Computed values

Formula  Space group  Functional  Result  lab value
Hg2Co12Si16O41Cl8  Cm, monoclinic  r2SCAN+U+rVV10  shear modulus 28 GPa; Young's modulus 71 GPa  -
MoP2  Pnma, orthorhombic  r²SCAN  theoretical band gap 0.00 eV  MoP2 (orthorhombic Cmc21): band gap 0 eV (metallic, no gap)